DFT results

[DFT-PBEsol] B2 TiAl in Pm-3m: volume = 16 Å3/atom
[SevenNet-l3i5 (machine-learned potential)] L21 Cu2CoSn (remark: not the ground state): volume = 14 Å3/atom
[DFT-PBEsol] Ti4TaW3C4 in Cm, #8, ε_biax = +3% in the (001) plane: volume = 13 Å3/atom
[DFT-r2SCAN] HfTiN2 in P4/mmm, #123: volume = 11 Å3/atom
[PET-OMat-S (machine-learned potential)] In4Al2P3As3 in Pmm2, #25, ε_biax = -1% in the (001) plane: volume = 26 Å3/atom
[DFT-PBEsol] SrNbO3 in Pm-3m, #221, at 20 GPa: volume = 12 Å3/atom; vs lab value: SrNbO3 (Pnma) at ambient pressure: volume = 13.07 Å³/atom (diffraction)
[SevenNet-l3i5 (machine-learned potential)] YAl2Si2 in P-3m1: volume = 20 Å3/atom; vs lab value: volume = 20.06 Å³/atom (diffraction)
[DFT-PBE] Ga2AlN2Sb in I-4m2, #119: volume = 16 Å3/atom
[DFT-r2SCAN] CaSrHf2O6 in P4/mmm: volume = 14 Å3/atom
[CHGNet 0.3.0 (machine-learned potential)] palladium diantimonide in Pa-3, #205, uniaxially strained by -1% along [110]: volume = 24 Å3/atom; vs lab value: unstrained PdSb2 (Pa-3): volume = 22.45 Å³/atom (diffraction)
[PBE+U] Tb2CrMnO6 in P21/c, #14: volume = 12 Å3/atom
[DFT-PBEsol] ZrSi2-type hafnium digermanide, ε_biax = +1% in the (001) plane: volume = 18 Å3/atom; vs lab value: unstrained HfGe2 (Cmcm): volume = 18.03 Å³/atom (diffraction)